Computed values

Compound	Symmetry	Case	Theory	Theoretical smallest direct gap [eV]	measured
zinc-blende BP	F-43m	-1.5% biaxial strain in the (001) plane	PBE0	5.026	BP (F-43m): smallest direct gap 4.25 eV (film, photo- and electroreflectance)
SnSi7	I-42m	on the lattice of GeSi7	PBE0@PBE	1.664	-
ordered Mg₀.₅Zn₀.₅O	P3m1	+1.5% biaxial strain parallel to (0001), zero out-of-plane strain	PBE	1.761	Mg0.5Zn0.5O (alloy, P63mc): band gap 4.5 eV (film)
AlIn₂N₃	P3̄m1	+1.5% [0001]/[112̄0] shear strain	PBE	1.232	-
β-cristobalite SiO2	I-42d	-	GW (G0W0@PBE)	8.934	SiO2 (P42/mnm): optical gap 8.75 eV (single crystal, 290 K, optical absorption threshold)
1T-SnS₂	-	-3% biaxial strain parallel to (0001), zero out-of-plane strain	GW (G0W0@PBEsol)	2.620	unstrained SnS2 (P-3m1): smallest direct gap 2.88 eV (optical measurement)
ordered Ge₀.₅Si₀.₅C	P6̄m2	-	HSE06	2.310	-
wurtzite AlN	P6₃mc	-	LDA	4.369	band gap 6.2 eV (wurtzite, 298 K)
AlInO₃	R3m	under biaxial strain of -0.5% in the (0001) plane	HSE06@PBE	4.230	-
3C-SiC	F4̄3m	-	PBE	4.548	smallest direct gap 6.0 eV (cubic, 300 K)
zincblende ZnO	-	-4.5% axial strain along [111] at fixed cross-section	GW (G0W0@PBE)	1.884	unstrained ZnO (zinc blende, F-43m): band gap 3.27 eV
2H-CuScO₂	P6₃/mmc	-	LDA	2.354	CuScO2 (3-layer polytype, R-3m): optical gap 3.88 eV (powder, UV-vis absorption spectra)